Calculated properties

r2SCAN+rVV10 predicts that PdAuIn2 [P-3m1] has a formation energy of -0.4 eV per atom. r2SCAN+rVV10 predicts that GaPZr4 [P4/mcc] has a formation energy of -0.9 eV per atom. DFT (r2SCAN) gives Ba24O36RuZr5 [P-3] a formation energy of -3.0 eV per atom. r2SCAN+rVV10 predicts that LaZn5 [P6/mmm] has a formation energy of -0.3 eV per atom. Measurements on LaZn5 (P6/mmm) find a formation enthalpy of -188.4 kJ/mol, or -0.3254 eV/atom (powder, 298 K, solution calorimetry in liquid tin). DFT (r2SCAN) gives AlCo2O4 [Imma] a formation energy of -2.0 eV per atom. DFT (PBEsol) predicts that CuMg3Sc4 [P4/mmm] has a formation energy of -0.1 eV per atom. DFT (r2SCAN) gives FeCo3 [Fm-3m] a formation energy of -0.1 eV per atom. DFT (r2SCAN) predicts that La3Pt5 [P-62m] has a formation energy of -1.2 eV per atom. DFT (r2SCAN) gives CdGe2Y2 [Cmmm] a formation energy of -0.7 eV per atom. r2SCAN+rVV10 predicts that In2SnTe [Cmcm] has a formation energy of -0.1 eV per atom. DFT (r2SCAN) predicts that BiLiS2 [R-3m] (NM calculation) has a formation energy of -0.8 eV per atom. DFT (r2SCAN) gives B2Mg3O8Ti [Pmc21] a formation energy of -3.0 eV per atom.